1. MnZn3SeTe3 (Amm2), at 2 GPa: GGA-PBEsol largest spin moment on one atom 4.087 μB
2. Al2O3 (R-3), -1.5% biaxial strain in the (0001) plane: GGA-PBE (remark: without LO-TO splitting) highest zone-center phonon frequency 736 cm-1; vs observed: unstrained Al2O3 (corundum, R-3c): highest zone-centre phonon = 751 cm⁻¹ (ceramic, Raman backscattering)
3. Ba3 O9 Ti2 Zr1 (Pmm2, No. 25), +2% uniaxial strain along [001]: GGA-PBEsol calculated smallest direct gap 2.608 eV
4. Al2 La1 O6 Sc1 (Fm-3m, No. 225): r²SCAN formation energy -3.42 eV/atom
5. As1 Ga1 In1 P1 (R3m, No. 160): PET-OMAD-S (machine-learned potential) volume 24.1 Å³/atom
6. O6 Pb2 Ti1 Zr1 (P4/mmm, No. 123), at 1.5 GPa: GGA-PBE hole mass (harmonic mean over directions) 0.413 m_e
7. Ni1 Ru1 Si2 (Pmn2_1, No. 31): GGA-PBE bulk modulus 194 GPa
8. Fe1 Ni1 Pd1 Pt1 (Pmmm, No. 47), +2% uniaxial strain along [010], other dimensions held: DFT-LDA calculated band gap 0.00 eV
9. Al3 Ir2 Mn3 (P-6m2, No. 187): GGA-PBE volume 15.3 Å³/atom
10. AuCu3Sn4 (P2/m), at 3 GPa: SCAN density of states within about 0.2 eV of the Fermi level 0.309 states/eV per atom
11. F6 Nb1 Zr1 (Fm-3m, No. 225): GGA-PBE density of states within about 0.2 eV of the Fermi level 1.094 states/eV per atom
12. Al1 In1 Sc2 Se6 (R3, No. 146): DFT-LDA hole mass (harmonic mean over directions) 0.884 m_e
13. normal spinel Mg2TiO4: GGA-PBEsol (remark: without LO-TO splitting) highest zone-center phonon frequency 768 cm-1; vs observed: Mg2TiO4 (alloy, Fd-3m): highest zone-centre phonon = 728 cm⁻¹ (Raman spectroscopy)
14. ordered InTe0.5Se0.5, isolated sheet, +2% uniaxial strain in its plane, at right angles to a shortest lattice vector: PW91 (remark: doubtful) electron affinity 4.27 eV
15. ordered InP0.6As0.4 (I-4m2, No. 119): SevenNet-0 (machine-learned potential) lowest optical phonon at the zone centre (negative if imaginary) 42.03 cm⁻¹
16. B1 Ga1 P1 Sb1 (Pmm2, No. 25): MACE-MPA-0 (machine-learned potential) (remark: without LO-TO splitting) highest zone-center phonon frequency 486 cm-1
17. CdCuO2 (P4/mmm): rev-vdW-DF2 density 7.383 g/cm³, mean distance to the nearest neighbour 2.071 Å, lattice constant a 3.864 Å, lattice constant c 3.132 Å, mean distance from the Cu site to its 4 nearest neighbours 1.932 Å
18. hcp Au, +3.6% shear strain between [1-100] and [0001]: GGA-PBE density of states within about 0.2 eV of the Fermi level 0.310 states/eV per atom, mean Fermi velocity 12.71 10⁵ m/s, energy relative to the unstrained cell 1.865 meV/atom, shear stress 0.844 GPa
19. Mg1 Pb1 S6 Zr2 (Pmm2, No. 25): GGA-PBEsol calculated smallest direct gap 1.659 eV
20. Cd1 S6 Te2 Zn7 (P3m1, No. 156), +0.5% biaxial strain in the (11-20) plane: Stillinger-Weber (force field) energy relative to the unstrained cell 0.543 meV/atom, mean in-plane stress, positive in tension 0.758 GPa
21. PdCd3 (Pm-3m), -3% uniaxial strain along [001]: GGA-PBEsol lowest optical phonon at the zone centre (negative if imaginary) 85.31 cm⁻¹
22. Cd1 H4 Pb1 (P4/mmm, No. 123), at 8 GPa: WC density of states within about 0.2 eV of the Fermi level 0.093 states/eV per atom
23. SrFeO2 (P4/mmm), on the lattice of CaFeO2: r²SCAN net magnetic moment 0.88 μB/atom
24. ordered Hf0.25Zr0.75O2 (Pmm2, No. 25): PET-OMat-S (machine-learned potential) volume 11.5 Å³/atom